compound & space group & measured & functional & V/N [Å³/atom] \\
\hline
chromium disilicide (CrSi$_{2}$) & Fddd, No. 70 & CrSi2 (P6422): volume 12.02 Å³/atom (diffraction) & r²SCAN & 12 \\